Simulation summary

InMn (space group P6/mmm) / PBEsol+SOC / total magnetic moment per atom: 1.58 μ_B/atom
Ga2CrS4 (space group P-3m1), +0.75% biaxial strain parallel to (0001) / rVV10 / total magnetic moment per atom: 0.49 μ_B/atom
L12 PtNi3 (space group Pm-3m), +1% biaxial strain in the (001) plane / r²SCAN / total magnetic moment per atom: 0.72 μ_B/atom; vs experiment: unstrained PtNi3 (Cu3Au type (L1_2), ordered, Pm-3m): saturation moment per atom 0.38 μB (annealed, ordered; extrapolated to 0 K)
GaCu2Mn (space group P4/mmm) / HSE (remark: not the ground state; doubtful: it relaxed to a cell whose proportions differ from the given one's by over 8%) / total magnetic moment per atom: 1.05 μ_B/atom
FeTa5 (space group P4/mmm), -1.2% biaxial strain parallel to (100) / DFT-LDA / total magnetic moment per atom: 0.05 μ_B/atom
RhCoCs2S4 (space group Imm2) / r²SCAN / total magnetic moment per atom: 0.25 μ_B/atom
cubic Laves phase Co2Yb, +2% biaxial strain parallel to (001) / GGA-PBEsol / total magnetic moment per atom: 0.90 μ_B/atom
Zr2VCr (space group R-3m), on the lattice of Zr2VMo / HISS / total magnetic moment per atom: 0.51 μ_B/atom
Ni2RuCo3Sc6 (space group I4mm) / DFT-LDA / total magnetic moment per atom: 0.01 μ_B/atom
CuIn2O4 (space group P4/ncc) / r²SCAN (remark: not the ground state) / total magnetic moment per atom: 0.14 μ_B/atom
Co2W5Mo (space group P-4m2) / r²SCAN / total magnetic moment per atom: 0.57 μ_B/atom
In2Cu2Co (space group P3m1) / r²SCAN / total magnetic moment per atom: 0.29 μ_B/atom
NiAuFe (space group I4mm) / BLYP / total magnetic moment per atom: 1.17 μ_B/atom
PdIrO4 (space group Cmmm), +0.75% biaxial strain parallel to (001) / r²SCAN / total magnetic moment per atom: 0.21 μ_B/atom
NiTl2Br5 (space group I4mm) / GGA-PBEsol / total magnetic moment per atom: 0.12 μ_B/atom
EuOH (space group R-3m), -4.5% biaxial strain parallel to (0001) / r2SCANh / total magnetic moment per atom: 2.00 μ_B/atom
FeRbSe2 (space group C2/c) / mTASK / total magnetic moment per atom: 0.00 μ_B/atom
CuCo3Pt2 (space group P2/m) / GGA-PBEsol / total magnetic moment per atom: 0.98 μ_B/atom
MnBaCs2Br6 (space group P-3m1), in the Cs2SrMnBr6 lattice / HSE / total magnetic moment per atom: 0.50 μ_B/atom
corundum-type V2O3 (space group R-3c), -3.6% biaxial strain in the (10-10) plane / r²SCAN / total magnetic moment per atom: 0.80 μ_B/atom
FeCo2PdN (space group P4/mmm), +1.12% shear strain between [110] and [001] / r²SCAN / total magnetic moment per atom: 1.33 μ_B/atom
AlCuNiMo (space group F-43m) / GGA-PBEsol / total magnetic moment per atom: 0.19 μ_B/atom
NiNa2O2 (space group R-3m) / r²SCAN / total magnetic moment per atom: 0.29 μ_B/atom
hexagonal iron germanide / HSE / total magnetic moment per atom: 1.32 μ_B/atom; vs experiment: FeGe (cubic B20, P213): saturation moment per atom 0.5 μB